Fe2Co3Al (space group P4/nmm) / r²SCAN / volume: 11.4 Å³/atom
Ag3Sn (space group Amm2) / r²SCAN / volume: 19.0 Å³/atom [experiment: Ag3Sn (Pmmn): volume = 18.49 Å³/atom (diffraction)]
Zr9Be8PbSi8Bi (space group P3m1) / r²SCAN / volume: 16.0 Å³/atom
Re3Co (space group P63/mmc) / r²SCAN / volume: 13.5 Å³/atom
mazorite (barium phosphate) / r²SCAN / volume: 14.7 Å³/atom [experiment: volume = 14.54 Å³/atom (diffraction)]
KGaTa3WTe4 (space group Immm) / r2SCAN+rVV10 / volume: 26.7 Å³/atom
RaTiO3 (space group Pm-3m) / r2SCAN+rVV10 / volume: 13.2 Å³/atom
Zn6Si5O16 (space group I-43m) / r²SCAN / volume: 13.0 Å³/atom
TiSi2 (space group Immm) / r²SCAN / volume: 13.9 Å³/atom [experiment: TiSi2 (Fddd): volume = 14.14 Å³/atom (diffraction)]
ScZr5ZnSb (space group Immm) / r²SCAN / volume: 21.2 Å³/atom
TiNi2Hg3 (space group Fd-3m) / r²SCAN / volume: 16.5 Å³/atom
Y2AlBN4 (space group I-4) / HSE / volume: 11.1 Å³/atom
ordered WTe1.75Se0.25 (space group P63mc) / r2SCAN+rVV10 / volume: 25.1 Å³/atom
TeSe3O (space group P1) / r2SCAN+rVV10 / volume: 25.6 Å³/atom
Au2In2SeF6 (space group Fd-3m) / r²SCAN / volume: 16.6 Å³/atom
Sr24MoSi7O8 (space group Pm) / r2SCANh / volume: 26.2 Å³/atom
wurtzite aluminum arsenide / r2SCAN+rVV10 / volume: 22.7 Å³/atom [experiment: AlAs (F-43m): volume = 22.67 Å³/atom (diffraction)]
BiNb2O6 (space group Pnma) / r²SCAN / volume: 13.0 Å³/atom
Ba2MgB6O12 (space group R-3) / r²SCAN / volume: 11.4 Å³/atom [experiment: volume = 11.57 Å³/atom (293 K, diffraction)]
Heusler MgNi2Sn / HSE / volume: 14.2 Å³/atom [experiment: volume = 14.17 Å³/atom (diffraction)]
K3AuO2 (space group P41212) / r²SCAN / volume: 21.3 Å³/atom
Ba3Ge2Si2Te (space group I-42m) / r2SCAN+rVV10 / volume: 32.8 Å³/atom
NaLi11Cu6Sn6 (space group P3m1) / r2SCAN+rVV10 / volume: 15.5 Å³/atom
Ta29AsN50 (space group Amm2) / r²SCAN / volume: 12.8 Å³/atom
OsTeSe (space group P213) / r²SCAN / volume: 20.0 Å³/atom
B2CS (space group Pmc21) / r²SCAN / volume: 8.8 Å³/atom
ordered ZnSn0.5Ge0.5N2 (space group Pc) / r2SCAN+rVV10 / volume: 12.3 Å³/atom
WPd3 (space group P63/mmc), no spin / r²SCAN / volume: 14.9 Å³/atom
K3Ba70(BO3)24P23 (space group P-3m1) / r²SCAN / volume: 22.6 Å³/atom
Li2La3AlTa2O12 (space group I41/acd) / HSE / volume: 12.9 Å³/atom
B6O3N4 (space group P63/m) / r²SCAN / volume: 9.5 Å³/atom
alpha-mercuric chromate / r²SCAN / volume: 14.4 Å³/atom